Calculated properties

N12 run on La2AsTe (C2/m) finished: density of electronic states g(E) within roughly 0.4 eV on either side of the Fermi level = 0.626 states/eV per atom
PBEsol run on La4Ru4Si3Ge (I4mm), at 1 GPa finished: density of electronic states g(E) within roughly 0.4 eV on either side of the Fermi level = 0.693 states/eV per atom
N12 run on HfSi6C2Ge5 (R3m, no. 160) finished: density of electronic states g(E) within roughly 0.4 eV on either side of the Fermi level = 0.141 states/eV per atom
PBEsol run on bcc Mo finished: density of electronic states g(E) within roughly 0.4 eV on either side of the Fermi level = 0.666 states/eV per atom, isotropically averaged Drude plasma energy = 8.838 eV, direction-averaged ρλ = 5.861 10⁻¹⁶ Ω m²; vs experiment: plasma energy = 7.46 eV (by Drude fit to optical constants); Mo (Im-3m): product of resistivity and mean free path = 6.2 10⁻¹⁶ Ω m² (film, 295 K, by Fuchs' model, Fuchs-Sondheimer fit of resistivity against thickness)